Simulation summary

Calculations on tetragonal BiMgRb (space group P4/nmm) with PBEsol yield a theoretical bandgap energy of 0.36 eV.
With HSE06, we obtain for a tetragonal LaCaSe2(001) slab (space group I41/amd) (11.9 Å thick layer) a theoretical bandgap energy of 0.00 eV.
Calculations on a monoclinic Ag2B2SSe3(100) slab (space group C2) (9.0 Å thick layer) with r²SCAN yield a theoretical bandgap energy of 1.95 eV.
With HSE06, we obtain for orthorhombic CdZnLi4Ge2S8 (space group Amm2) a theoretical bandgap energy of 3.39 eV.
Calculations on a monoclinic Al2GaMg2(001) slab (space group P2/m) (13.8 Å thick layer) with r²SCAN yield a theoretical bandgap energy of 0.00 eV.
With PBEsol, we obtain for orthorhombic AuKRbAs (space group Ama2) a theoretical bandgap energy of 0.96 eV.
When Ag2HgI4 (I-4) is measured, the band gap is 2.45 eV (nanostructure, diffuse reflectance). With GAM, we obtain for a tetragonal silver tetraiodomercurate(101) slab (space group I-42m) (5.7 Å thick layer) a theoretical bandgap energy of 2.13 eV.
As measured, ZnS (phase not stated) has a band gap of 3.68 eV (300 K, direct). With PBE0, we obtain for monoclinic zinc sulfide (space group Cm) a theoretical bandgap energy of 4.01 eV.
Calculations on cubic ZnAuGe (space group F-43m) with HSE06 yield a theoretical bandgap energy of 0.00 eV.
As measured, Mg0.25Zn0.75O (alloy, wurtzite, P63mc) has a band gap of 3.8 eV (film, 300 K, optical absorption). Calculations on the (100) surface of MgZn3O4 (space group I4/mmm) (10.6 Å film) with r²SCAN yield a theoretical bandgap energy of 1.71 eV.
Calculations on rhombohedral BiY2Te (space group R-3m) with PBEsol yield a theoretical bandgap energy of 0.00 eV.
With HSE06, we obtain for a tetragonal PdCoV2(110) slab (space group P4/mmm) (3.7 Å thick layer) a theoretical bandgap energy of 0.00 eV.
Calculations on orthorhombic Pb3SeTe2 (space group Pmmn) with HSE12 yield a theoretical bandgap energy of 1.14 eV.
Calculations on orthorhombic PdLaSiGe (space group Amm2) with SCAN+rVV10 yield a theoretical bandgap energy of 0.00 eV.
With r²SCAN, we obtain for the (100) surface of Fe2Pd6Ag (space group C2/m) (8.1 Å film) a theoretical bandgap energy of 0.00 eV.
Calculations on a hexagonal AuKCl2(11-20) slab (space group P63/mmc) (12.4 Å thick layer) with HSE06 yield a theoretical bandgap energy of 4.78 eV.